Computed values

- CoCuGeSi (Pmc2_1, no. 26), -1.2% uniaxial strain along [010]: PET-OMat-S (machine-learned potential) volume 13.3 Å³/atom
- ordered Bi2Te1.5Se1.5, two-dimensional (2D) nanosheet, +1.5% biaxial strain in its plane: PBE hole mass (harmonic mean over directions) 1.442 m_e
- Pt3SSe5 (P3m1, no. 156), +2% biaxial strain in the (0001) plane: r2SCAN+rVV10 calculated band gap 0.00 eV
- SrCeO3 (P3m1, no. 156): PW91 calculated smallest direct gap 1.948 eV
- Zn2MgWO6 (I4/m, no. 87): PBEsol0 calculated band gap 3.70 eV
- IrCoNiSi6 (I4mm, no. 107): PBE lattice constant a 3.869 Å, lattice constant c 16.80 Å, density 6.314 g/cm³, mean distance to the nearest neighbour 2.357 Å, shortest distance from Co to its first shell of neighbours 2.320 Å, longest distance from Co to its first shell of neighbours 2.357 Å
- face-centered cubic Cd: PET-OMat-S (machine-learned potential) volume 22.7 Å³/atom; vs measured: Cd (P63/mmc): volume = 21.59 Å³/atom (diffraction)
- Sn2ZnS2Se (P3m1): PW91 volume 31.3 Å³/atom